## ordered W0.5Mo0.5PCl (space group #156), neutral missing phosphorus atom (next to 3 W), 24-atom simulation cell, with respect to the elemental phases
PBE+D3(BJ) results
formation enthalpy: 2.76 eV

## HfSeS (space group #156), aluminum atom occupying a hafnium lattice site (site 1 of 2), 1/8 substitution
r²SCAN results
remark: doubtful: it includes the strain energy of another functional's geometry
energy of substitution: 3.31 eV

## Nb2CN(10-10) (space group #164), film thickness 10.4 Å
LDA results
work function Φ: 3.82 eV

## rock-salt SnSe(001), film thickness 6.0 Å
HSE06 results
calculated bandgap: 1.47 eV
experiment: bulk SnSe (orthorhombic GeS type, Pnma): band gap = 0.9 eV